Computed values

With PET-OMAD-S+D3(BJ) (machine-learned potential), we obtain for C7H9NO2S (P1) a volume of 9.2 Å³/atom. Experimentally, it has a volume of 10.14 Å³/atom (295 K, diffraction). Calculations on La4PtSe3 (Cmmm) (+1% uniaxial strain along [010]) with PBEsol yield a volume of 27.5 Å³/atom. Calculations on Ti4FeRh (P4/mmm) with MS-PBEl yield a volume of 14.8 Å³/atom. With PBEsol, we obtain for GaAl6NAs6 (Cm) (uniaxial strain ε = +2.4% along [100]) a volume of 20.7 Å³/atom. Calculations on δ′-NbN (P63/mmc) with optB88-vdW yield a volume of 10.8 Å³/atom. In the lab, NbN (P63/mmc) shows a volume of 10.55 Å³/atom (diffraction). Calculations on Eu2O2Se (P-3m1) with PET-OMat-S (machine-learned potential) yield a volume of 19.3 Å³/atom. Calculations on TiZrN2 (P-6m2) with MS-PBEl yield a volume of 10.9 Å³/atom. Calculations on α-quartz GeO2 (P3121) (-1% uniaxial strain along [0001]) with r2SCAN yield a volume of 13.5 Å³/atom. When unstrained GeO2 (P3121) is measured, the volume is 13.54 Å³/atom (298 K, diffraction). Calculations on Pd9NiAg2 (P4/mmm) (-2% biaxial strain parallel to (001)) with PBEsol yield a volume of 14.4 Å³/atom. Calculations on C14H8N2Se3 (Pca2_1) (at 4 gigapascals) with rVV10 yield a volume of 10.3 Å³/atom. As measured, C14H8N2Se3 (Pca21) at ambient pressure has a volume of 12.67 Å³/atom (296 K, diffraction). With r2SCAN, we obtain for AuRh7 (Fm-3m) a volume of 14.2 Å³/atom. Calculations on Li4YSc3Te8 (C2/m) with PET-OMat-S (machine-learned potential) yield a volume of 26.6 Å³/atom. Calculations on VPtAl (P6_3/mmc) with MACE-MPA-0 (machine-learned potential) yield a volume of 14.5 Å³/atom. With MACE-MPA-0 (machine-learned potential), we obtain for TaRh3 (I4/mmm) a volume of 14.9 Å³/atom. Experimentally, TaRh3 (Pm-3m) has a volume of 14.38 Å³/atom (diffraction). Calculations on In4GaP2As3 (Cm) with PET-OMAD-S (machine-learned potential) yield a volume of 25.9 Å³/atom. Calculations on MgLaPd2 (R-3m) with r2SCAN-L yield a volume of 21.9 Å³/atom.